Computed values

Experiment gives RbYS2 (R-3m) a band gap of 4.04 eV (doped, band edge in photoluminescence excitation). We ran mBJ on RbYS2 in R-3m, No. 166 ((0001) biaxial strain, ε∥ = -3%, ε⊥ = 0) and found that its theoretical band gap is 3.1 eV.